Mg2AuAlS4 (I-42m)
functional: HSE06 hybrid DFT
computed least direct gap: 2.98 eV
computed band gap with spin-orbit coupling: 2.65 eV
density: 3.83 g/cm³
energy above competing phases: 61 meV/atom

CdSiP₂ (No. 122)
functional: HSE06+D3
computed least direct gap: 1.92 eV
computed band gap with spin-orbit coupling: 1.92 eV
density: 4.11 g/cm³
energy above competing phases: -58 meV/atom
expt.: smallest direct gap = 2.71 eV (chalcopyrite, 90 K, thermoreflectance), band gap = 2.1 eV (single crystal), density = 4 g/cm³ (chalcopyrite)

Sc₇CrHf₁₆N₁₆ (No. 69), without spin polarization
functional: r2SCAN meta-GGA
density: 10.36 g/cm³
cohesive energy: 6.76 eV/atom
states at Fermi level: 0.441 per eV per atom

NaLa₁₆Cu₁₅Sb₃₂ (No. 121)
functional: r2SCAN+rVV10
net magnetic moment: 0.0 μB per atom

Ti3GeC (Cmcm)
functional: r2SCAN meta-GGA
net magnetic moment: 0.0 μB per atom

chalcopyrite MgSiP₂
functional: evGW0
computed band gap: 2.4 eV
expt.: band gap = 2.34 eV (chalcopyrite, UV-vis-NIR transmittance)

Bi2O2(TeO3) (Aem2)
functional: G0W0 with spin-orbit coupling
computed band gap: 3.5 eV
expt.: band gap = 3.21 eV

Pd₂S₃ (No. 59)
functional: r2SCAN+rVV10
density: 4.84 g/cm³
energy above competing phases: 85 meV/atom
cohesive energy: 3.93 eV/atom

MgAl₂GeN₄ (No. 121), nickel interstitial
functional: r2SCAN, against HSE06's band edges
defect's donor level, below the conduction-band bottom: 2.48 eV
defect's deepest level, from the nearer band edge: 2.23 eV

K₂ReF₈(011) slab (No. 62)
functional: HSE06, as a correction to r2SCAN+rVV10
remark: about 1.5 eV more on a face of like energy
ionisation energy by HSE06: 6.89 eV
electron affinity by HSE06 at the most stable face: 3.65 eV

InS (Pnnm), Ge on S's site
functional: r2SCAN, against HSE06's band edges
defect's donor level, below the conduction-band bottom: 1.35 eV
defect's acceptor level, above the valence-band top: 1.14 eV
defect's deepest level, from the nearer band edge: 1.06 eV

Zr₅CuBi₃ (No. 193)
functional: r2SCAN+rVV10
elongation of the equilibrium shape: 1.16
flatness of the equilibrium shape: 1
share of the equilibrium shape on its main form of face: 55 %
mean surface energy of the equilibrium shape: 1.385 J/m²
formation energy of a 5 nm particle: -0.272 eV per atom
sphericity of the equilibrium shape: 0.93

MnMoN₂ (No. 57)
functional: r2SCAN meta-GGA
formation energy: -0.6 eV per atom

V2SiO7 (Pa-3), interstitial Cl
functional: r2SCAN meta-GGA
binding energy of one added Cl atom: -2.10 eV
volume that one added Cl atom takes up: 7.0 Å³
change of the cell's net moment with one Cl atom added: 1 μB

Nb5S4 (I4/m)
functional: r2SCAN+D4
formation energy: -1.1 eV per atom

Ca₃(TeO₃)₂Br₂ (No. 12)
functional: HSE06 hybrid DFT
computed least direct gap: 4.67 eV

TiMoN₂ (No. 123)
functional: r2SCAN meta-GGA
net magnetic moment: 0.0 μB per atom

Th3Ni4Ge4 (Immm)
functional: r2SCAN meta-GGA
formation energy: -0.8 eV per atom

Ba2Bi2O5 (P21/c)
functional: r2SCAN+rVV10
density: 7.77 g/cm³
energy above competing phases: -36 meV/atom
cohesive energy: 4.77 eV/atom

SrBi₂(102̄) slab (No. 11)
functional: r2SCAN+rVV10
work function: 3.4 eV

Ag₈Hg₃MnGe₄O₁₆ (No. 44)
functional: r2SCAN meta-GGA
bulk modulus: 96 GPa

NbBO₄(101) slab (No. 141)
functional: band alignment (HSE06, as a correction to r2SCAN+rVV10)
remark: about 0.7 eV more on a face of like energy
barrier for holes from silicon by HSE06 at the most stable face: 2.64 eV

SrReN₃ (No. 15)
functional: r2SCAN meta-GGA
net magnetic moment: 0.0 μB per atom

Sc₄AuGa₃ (No. 123)
functional: r2SCAN+rVV10
volume: 19 Å³ per atom